With MACE-MPA-0 (machine-learned potential), we obtain for monoclinic Ta5V4Mo in Cm a formation energy of -0.01 eV/atom.
With DFT-PBEsol, we obtain for an orthorhombic Fe3Al2B2(1 0 0) slab in Cmmm (7.2 Å slab) a mean distance to the nearest neighbour of 2.078 Å, a distance between the film's outermost nuclei of 6.056 Å and a shortest distance between two atoms of 1.729 Å.
With DFT-HSE06, we obtain for orthorhombic Sc4Sb3Se in Pmm2 a density of states within about 0.4 eV of the Fermi level of 0.315 states/eV per atom.
Calculations on a rhombohedral ordered AlP0.5As0.5(11-20) slab in R-3m (3.6 Å slab) with r²SCAN+D4 yield an ionization potential of 4.72 eV.
With HSEsol, we obtain for neutral silicon on the magnesium site (site 2 of 2) in tetragonal Mg2YSi2 in P4/mmm (30 atoms per supercell) a density of states within about 0.4 eV of the Fermi level of 0.303 states/eV per atom.
With DFT-HSE06, we obtain for a hexagonal NaO(11-20) slab in P63/mmc (9.2 Å slab) a mean distance to the nearest neighbour of 1.898 Å, a distance between the film's outermost nuclei of 7.636 Å and a shortest distance between two atoms of 1.506 Å.
Calculations on a neutral copper vacancy (site 2 of 2) in monoclinic H2Cu3O2F4 in P21/c (44 atoms per supercell) with DFT-HSE06 (remark: not the ground state) yield a theoretical gap between filled and empty levels of 1.881 eV, a net spin moment of the cell of 11 μB and a largest spin moment on one atom of 1.223 μB.
With DFT-PBEsol, we obtain for an orthorhombic WMo2Si6(0 1 0) slab in Fmmm (7.8 Å slab) a density of states within about 0.2 eV of the Fermi level of 0.595 states/eV per atom.
Calculations on phosphorus replacing antimony (site 2 of 3) in triclinic BiSb3Se4Te2 in P1 (1/9 substitution) with DD-RSH-CAM yield a theoretical widest gap near the Fermi level of 0.841 eV and a theoretical gap between filled and empty levels of 0.841 eV.
Calculations on beta-Si3N4 with PBEsol+D3(BJ) yield a formation energy of -1.47 eV/atom. In the lab, Si3N4 (P63/m) shows a formation enthalpy of -828 kJ/mol (powder, 298.15 K, fluorine combustion calorimetry).
Calculations on rhombohedral K5AuBi2 in R-3m with r²SCANh yield a theoretical widest gap near the Fermi level of 1.147 eV and a theoretical gap between filled and empty levels of 1.147 eV.
Calculations on Co2P2O7 in C2/m with MS0 yield a largest spin moment on one atom of 2.761 μB.
With DFT-HSE06, we obtain for a neutral nitrogen vacancy (site 3 of 8) in monoclinic Zn3Al2Sn3N8 in Pm (32 atoms per supercell) a density of states within about 0.4 eV of the Fermi level of 0.076 states/eV per atom.
With HSEsol, we obtain for the (110) surface of V3Rh2Pt in P4/mmm (7.6 Å film) (remark: doubtful: it includes the strain energy of another functional's geometry) a surface energy of 3.02 J/m2.
With DFT-PBEsol, we obtain for a pyrite PdN2(0 0 1) slab (4.8 Å slab) a work function of 4.15 eV.
Calculations on monoclinic Zr2TiSn2Se10 in C2/m with r²SCAN+D3(BJ) yield a volume of 25.3 Å³/atom.